DFT results

MgIn2S4 (space group Imma) was studied in MS2, where its isotropic shear modulus equals 28.1 GPa, its tensile modulus (isotropic) equals 74.9 GPa and its isotropic Poisson's ratio equals 0.332.

Within r2SCAN+D4, Al$_{2}$Mg$_{3}$O$_{12}$Si$_{3}$ (space group Ia$\bar{3}$d, cubic) is found to have an isotropic shear modulus of 95.8 GPa, a tensile modulus (isotropic) of 244 GPa, an isotropic Poisson's ratio of 0.272, a stiffness matrix element C11 of 307 GPa, a stiffness matrix element C12 of 114 GPa and a stiffness matrix element C13 of 114 GPa. Measurements on Al2Mg3O12Si3 (Ia-3d) find a shear modulus of 90 GPa (garnet, 298 K), a Poisson's ratio of 0.28 (pyrope garnet), a C11 of 295 GPa (pyrope, garnet, single crystal, 298 K) and a C12 of 117 GPa (pyrope, garnet, single crystal, 298 K).

C49 Si$_{2}$Zr was studied in r2SCANh (remark: perhaps far from converged in the k-mesh), where its isotropic shear modulus equals 105 GPa, its tensile modulus (isotropic) equals 250 GPa, its isotropic Poisson's ratio equals 0.190, its stiffness matrix element C11 equals 255 GPa, its stiffness matrix element C12 equals 80.3 GPa and its stiffness matrix element C13 equals 90.0 GPa. Measurements on Si2Zr (Cmcm) find a Young's modulus of 259.97 GPa and a Poisson's ratio of 0.22.

Within PBE+D3, wolframite-type MnO$_{4}$W (remark: D3 may have made this false) is found to have an isotropic shear modulus of 56.2 GPa, a tensile modulus (isotropic) of 147 GPa, an isotropic Poisson's ratio of 0.309, a stiffness matrix element C11 of 188 GPa, a stiffness matrix element C12 of 84.6 GPa and a stiffness matrix element C13 of 99.1 GPa.

Ti2InC (space group P63/mmc) was studied in BEEF-vdW, where its isotropic shear modulus equals 97.2 GPa, its tensile modulus (isotropic) equals 232 GPa, its isotropic Poisson's ratio equals 0.192, its stiffness matrix element C11 equals 279 GPa, its stiffness matrix element C12 equals 63.7 GPa and its stiffness matrix element C13 equals 51.7 GPa.

Within HSE06+D3, hexagonal close-packed Ti is found to have an isotropic shear modulus of 78.3 GPa, a tensile modulus (isotropic) of 198 GPa, an isotropic Poisson's ratio of 0.264, a stiffness matrix element C11 of 246 GPa, a stiffness matrix element C12 of 92.8 GPa and a stiffness matrix element C13 of 84.2 GPa. Experiment gives Ti (P63/mmc) a shear modulus of 45 GPa, a Young's modulus of 120 GPa (polycrystal, 99.4 wt.% purity), a Poisson's ratio of 0.33 (α (hcp), 293 K), a C11 of 162.4 GPa (hcp, single crystal, 298 K), a C12 of 90 GPa (single crystal) and a C13 of 69 GPa (hcp alpha, single crystal, ultrasonic).

Within RPBE, kagome-staircase Ni$_{3}$O$_{8}$V$_{2}$ is found to have an isotropic shear modulus of 58.0 GPa, a tensile modulus (isotropic) of 149 GPa, an isotropic Poisson's ratio of 0.286, a stiffness matrix element C11 of 180 GPa, a stiffness matrix element C12 of 71.4 GPa and a stiffness matrix element C13 of 78.9 GPa.

Within PBE, inverse spinel Fe$_{2}$MgO$_{4}$ (space group Imma, orthorhombic) is found to have an isotropic shear modulus of 70.5 GPa, a tensile modulus (isotropic) of 184 GPa and an isotropic Poisson's ratio of 0.304. Experimentally, Fe2MgO4 (alloy, Fd-3m) has a shear modulus of 80.1 GPa (ultrasonics at 300 MPa).

Within HSEsol, orthorhombic BeN$_{2}$Si is found to have an isotropic shear modulus of 188 GPa, a tensile modulus (isotropic) of 450 GPa, an isotropic Poisson's ratio of 0.194, a stiffness matrix element C11 of 537 GPa, a stiffness matrix element C12 of 134 GPa and a stiffness matrix element C13 of 88.5 GPa.

Within vdW-DF3-opt2, stibnite (S$_{3}$Sb$_{2}$) is found to have an isotropic shear modulus of 17.6 GPa, a tensile modulus (isotropic) of 44.6 GPa, an isotropic Poisson's ratio of 0.269, a stiffness matrix element C11 of 38.5 GPa, a stiffness matrix element C12 of 18.8 GPa and a stiffness matrix element C13 of 15.9 GPa.

KTaO3 (space group Pm-3m) was studied in revPBE+D3, where its isotropic shear modulus equals 126 GPa, its tensile modulus (isotropic) equals 311 GPa, its isotropic Poisson's ratio equals 0.229, its stiffness matrix element C11 equals 430 GPa, its stiffness matrix element C12 equals 71.1 GPa and its stiffness matrix element C13 equals 71.1 GPa. In experiments on KTaO3 (Pm-3m), the shear modulus is 124 GPa, the Young's modulus is 316 GPa, the Poisson's ratio is 0.27, the C11 is 393.6 GPa and the C12 is 103 GPa (cubic, single crystal, 298 K).

Within BLYP, CHf$_{2}$Sn MAX phase (space group P6$_{3}$/mmc, hexagonal) is found to have an isotropic shear modulus of 75.1 GPa, a tensile modulus (isotropic) of 187 GPa, an isotropic Poisson's ratio of 0.247, a stiffness matrix element C11 of 220 GPa, a stiffness matrix element C12 of 69.1 GPa and a stiffness matrix element C13 of 76.1 GPa. As measured, it has a Young's modulus of 237 GPa.

CaFeO$_{6}$Si$_{2}$ hedenbergite was studied in HSE06, where its isotropic shear modulus equals 47.7 GPa, its tensile modulus (isotropic) equals 125 GPa, its isotropic Poisson's ratio equals 0.307, its stiffness matrix element C11 equals 198 GPa, its stiffness matrix element C12 equals 79.1 GPa and its stiffness matrix element C13 equals 61.8 GPa. As measured, it has a shear modulus of 61.8 GPa (Brillouin scattering).

Within MS2, Be2C (space group Fm-3m) is found to have an isotropic shear modulus of 241 GPa, a tensile modulus (isotropic) of 524 GPa, an isotropic Poisson's ratio of 0.0881, a stiffness matrix element C11 of 601 GPa, a stiffness matrix element C12 of 18.0 GPa and a stiffness matrix element C13 of 18.0 GPa. In experiments on it, the Young's modulus is 314.4 GPa (CaF2 type) and the Poisson's ratio is 0.1.

MnO$_{3}$Si clinopyroxene was studied in optB88-vdW, where its isotropic shear modulus equals 40.9 GPa, its tensile modulus (isotropic) equals 106 GPa, its isotropic Poisson's ratio equals 0.292, its stiffness matrix element C11 equals 129 GPa, its stiffness matrix element C12 equals 55.0 GPa and its stiffness matrix element C13 equals 58.8 GPa.

BiCuOSe (space group P4/nmm, tetragonal) was studied in BLYP, where its isotropic shear modulus equals 12.2 GPa, its tensile modulus (isotropic) equals 34.3 GPa, its isotropic Poisson's ratio equals 0.404, its stiffness matrix element C11 equals 113 GPa, its stiffness matrix element C12 equals 40.2 GPa and its stiffness matrix element C13 equals 39.3 GPa. In experiments on it, the Young's modulus is 76.5 GPa (tetragonal, ZrSiCuAs type) and the Poisson's ratio is 0.25.

Within revPBE+D3, skutterudite As$_{3}$Co (space group Im$\bar{3}$, cubic) is found to have an isotropic shear modulus of 93.1 GPa, a tensile modulus (isotropic) of 226 GPa, an isotropic Poisson's ratio of 0.211, a stiffness matrix element C11 of 276 GPa, a stiffness matrix element C12 of 57.3 GPa and a stiffness matrix element C13 of 57.3 GPa.

helvite (Be$_{3}$Mn$_{4}$O$_{12}$SSi$_{3}$) was studied in revTPSS, where its isotropic shear modulus equals 41.4 GPa, its tensile modulus (isotropic) equals 111 GPa, its isotropic Poisson's ratio equals 0.338, its stiffness matrix element C11 equals 157 GPa, its stiffness matrix element C12 equals 92.9 GPa and its stiffness matrix element C13 equals 92.9 GPa.

Within LDA, half-Heusler BiErPd is found to have an isotropic shear modulus of 46.3 GPa, a tensile modulus (isotropic) of 121 GPa, an isotropic Poisson's ratio of 0.301, a stiffness matrix element C11 of 159 GPa, a stiffness matrix element C12 of 72.0 GPa and a stiffness matrix element C13 of 72.0 GPa. In the lab, it shows a Young's modulus of 110 GPa (half-Heusler, polycrystal, spark plasma sintered, PEM).

rutile-type F$_{2}$Mn was studied in MS2, where its isotropic shear modulus equals 27.4 GPa, its tensile modulus (isotropic) equals 74.8 GPa, its isotropic Poisson's ratio equals 0.366, its stiffness matrix element C11 equals 104 GPa, its stiffness matrix element C12 equals 84.9 GPa and its stiffness matrix element C13 equals 78.0 GPa. Experiment gives it a shear modulus of 30.8 GPa (rutile, 298 K, Hill average from single-crystal elastic constants, ultrasonic pulse), a Poisson's ratio of 0.349 (rutile, 293 K, Hill average of single-crystal constants, pulse ultrasonic), a C11 of 102.4 GPa (rutile, single crystal, 300 K, ultrasonic velocity), a C12 of 79.7 GPa (295 K, average of earlier room-temperature measurements) and a C13 of 71 GPa (rutile, single crystal, resonance frequency).

Within r2SCAN0, scheelite-type CaMoO$_{4}$ (space group I4$_{1}$/a, tetragonal) is found to have an isotropic shear modulus of 43.3 GPa, a tensile modulus (isotropic) of 111 GPa, an isotropic Poisson's ratio of 0.287, a stiffness matrix element C11 of 158 GPa, a stiffness matrix element C12 of 67.1 GPa and a stiffness matrix element C13 of 50.7 GPa. In experiments on CaMoO4 (I41/a), the shear modulus is 39.84 GPa (293 K, Hill average from single-crystal elastic constants), the Young's modulus is 103 GPa, the Poisson's ratio is 0.286 (tetragonal, single crystal, 298 K, Hill average of single-crystal constants, adiabatic, ultrasonic pulse), the C11 is 145 GPa (tetragonal, single crystal, 298 K), the C12 is 66.4 GPa (single crystal) and the C13 is 48.43 GPa (single crystal).

karrooite (MgO$_{5}$Ti$_{2}$) (space group Cmcm, orthorhombic) was studied in MS2, where its isotropic shear modulus equals 77.8 GPa, its tensile modulus (isotropic) equals 204 GPa, its isotropic Poisson's ratio equals 0.308, its stiffness matrix element C11 equals 326 GPa, its stiffness matrix element C12 equals 156 GPa and its stiffness matrix element C13 equals 112 GPa. In experiments on it, the Young's modulus is 250 GPa (298 K).

BaF$_{4}$Mg (space group Cmc2$_{1}$, orthorhombic) was studied in r2SCAN+D3, where its isotropic shear modulus equals 35.1 GPa, its tensile modulus (isotropic) equals 88.4 GPa, its isotropic Poisson's ratio equals 0.259, its stiffness matrix element C11 equals 146 GPa, its stiffness matrix element C12 equals 34.5 GPa and its stiffness matrix element C13 equals 67.1 GPa. In the lab, it shows a shear modulus of 33.18 GPa (orthorhombic, 293 K, Hill average of single-crystal constants, ultrasonic pulse) and a Poisson's ratio of 0.269 (orthorhombic, 293 K, Hill average of measured single-crystal constants, ultrasonic pulse).

infinite-layer LaNiO$_{2}$ was studied in vdW-DF-cx, where its isotropic shear modulus equals 73.4 GPa, its tensile modulus (isotropic) equals 192 GPa, its isotropic Poisson's ratio equals 0.305, its stiffness matrix element C11 equals 321 GPa, its stiffness matrix element C12 equals 131 GPa and its stiffness matrix element C13 equals 83.7 GPa.

Within optB86b-vdW, body-centered cubic Ba is found to have an isotropic shear modulus of 6.17 GPa, a tensile modulus (isotropic) of 15.2 GPa, an isotropic Poisson's ratio of 0.233, a stiffness matrix element C11 of 12.9 GPa, a stiffness matrix element C12 of 7.8 GPa and a stiffness matrix element C13 of 7.8 GPa. In the lab, it shows a shear modulus of 4.9 GPa (bcc), a Young's modulus of 12.4 GPa (BCC, 298 K), a Poisson's ratio of 0.28 (A2, 298 K), a C11 of 12.6 GPa (single crystal) and a C12 of 8 GPa (single crystal).

Within LDA, cubic Cl$_{3}$CsPb (space group Pm$\bar{3}$m, cubic) is found to have an isotropic shear modulus of 10.7 GPa, a tensile modulus (isotropic) of 28.6 GPa, an isotropic Poisson's ratio of 0.338, a stiffness matrix element C11 of 70.8 GPa, a stiffness matrix element C12 of 8.8 GPa and a stiffness matrix element C13 of 8.8 GPa. Measurements on it find a shear modulus of 5.67 GPa (cubic perovskite, 323 K, Hill average of single-crystal constants, pulse ultrasonic elastic constants) and a Poisson's ratio of 0.373 (cubic perovskite, single crystal, 323 K, isotropic Hill average from single-crystal elastic constants, ultrasonic pulse).

Within revPBE+D3, O$_{4}$SiZr (space group I4$_{1}$/amd, tetragonal) is found to have an isotropic shear modulus of 100 GPa, a tensile modulus (isotropic) of 259 GPa, an isotropic Poisson's ratio of 0.298, a stiffness matrix element C11 of 399 GPa, a stiffness matrix element C12 of 62.7 GPa and a stiffness matrix element C13 of 145 GPa. Measurements on it find a shear modulus of 98.5 GPa (zircon, 293 K, resonant ultrasound spectroscopy), a Young's modulus of 195 GPa (zircon, ceramic, 298 K, monolithic, average of four samples, flexure load-deflection), a Poisson's ratio of 0.25 (zircon, 298 K), a C11 of 431.4 GPa (zircon, 293 K, resonant ultrasound spectroscopy), a C12 of 69.7 GPa (zircon, single crystal, 298 K, nonmetamict) and a C13 of 150.2 GPa (zircon).

Within LDA, eitelite C$_{2}$MgNa$_{2}$O$_{6}$ is found to have an isotropic shear modulus of 42.8 GPa, a tensile modulus (isotropic) of 110 GPa, an isotropic Poisson's ratio of 0.284, a stiffness matrix element C11 of 200 GPa, a stiffness matrix element C12 of 57.2 GPa and a stiffness matrix element C13 of 41.8 GPa.

γ-Ni was studied in optB86b-vdW, where its isotropic shear modulus equals 101 GPa, its tensile modulus (isotropic) equals 261 GPa, its isotropic Poisson's ratio equals 0.297, its stiffness matrix element C11 equals 298 GPa, its stiffness matrix element C12 equals 172 GPa and its stiffness matrix element C13 equals 172 GPa. Experiment gives it a shear modulus of 78 GPa (fcc), a Young's modulus of 200 GPa (annealed), a Poisson's ratio of 0.31 (fcc, 298 K), a C11 of 247 GPa (fcc) and a C12 of 147.3 GPa (fcc).

HoO$_{4}$P (space group I4$_{1}$/amd, tetragonal) was studied in optB86b-vdW, where its isotropic shear modulus equals 66.4 GPa, its tensile modulus (isotropic) equals 174 GPa, its isotropic Poisson's ratio equals 0.311, its stiffness matrix element C11 equals 290 GPa, its stiffness matrix element C12 equals 31.9 GPa and its stiffness matrix element C13 equals 100 GPa. In the lab, HoO4P (I41/amd) shows a Young's modulus of 170 GPa (polycrystal, 98% dense) and a Poisson's ratio of 0.299 (polycrystal, 98% dense).

C-type O$_{3}$Sc$_{2}$ was studied in LDA, where its isotropic shear modulus equals 87.6 GPa, its tensile modulus (isotropic) equals 228 GPa, its isotropic Poisson's ratio equals 0.303, its stiffness matrix element C11 equals 298 GPa, its stiffness matrix element C12 equals 141 GPa and its stiffness matrix element C13 equals 141 GPa. In experiments on O3Sc2 (Ia-3), the shear modulus is 90.5 GPa (on a polycrystal), the Young's modulus is 200 GPa (cubic) and the Poisson's ratio is 0.288 (polycrystal, 99.8% dense, ultrasonic pulse-echo).

Within PBEsol, chalcopyrite CuInSe2 (space group I-42d) is found to have an isotropic shear modulus of 22.7 GPa, a tensile modulus (isotropic) of 60.9 GPa, an isotropic Poisson's ratio of 0.339, a stiffness matrix element C11 of 80.8 GPa, a stiffness matrix element C12 of 54.1 GPa and a stiffness matrix element C13 of 54.2 GPa. In the lab, CuInSe2 (I-42d) shows a shear modulus of 21.81 GPa (polycrystal, 295 K, from pulse-echo speeds of sound), a Young's modulus of 68.8 GPa (chalcopyrite, ultrasound) and a Poisson's ratio of 0.35 (polycrystal, 295 K, from pulse-echo speeds of sound).